According to DFT-LDA, diplatinum silicide (Pt$_2$Si) (I4/mmm, tetragonal) has a density of states within about 0.2 eV of the Fermi level of 0.245 states/eV per atom and a mean Fermi velocity of 10.61 10⁵ m/s.
According to PW91, AlB2-type hafnium diboride (P6/mmm, hexagonal) has a volume of 10.0 Å³/atom. Experimentally, it has a volume of 9.90 Å³/atom (diffraction).
At the rev-vdW-DF2 level, AlB2-type yttrium diboride shows a formation energy of -0.64 eV/atom.
According to PET-MAD-S 1.6 (machine-learned potential), α-anhydrous beryllium sulfate (biaxial ε$_∥$ = +1.2%, (001) plane) has a volume of 11.8 Å³/atom. Measurements on unstrained BeSO4 (I-4) find a volume of 11.59 Å³/atom (diffraction).
According to DFT (PBEsol), HfSiC$_2$ (P$\bar{4}$m2, tetragonal) has a lowest optical phonon at the zone centre (negative if imaginary) of 212.3 cm⁻¹.
According to DFT (PBEsol), Ga$_3$Li (Pm$\bar{3}$m, cubic) has a volume of 15.9 Å³/atom.
At the DFT (PBE) level, cubic hafnium monoboride shows a bulk modulus of 173 GPa.
At the DFT (PBEsol) level, Nb$_2$ZrC (P6$_3$/mmc, hexagonal) shows a density of states within about 0.2 eV of the Fermi level of 1.010 states/eV per atom.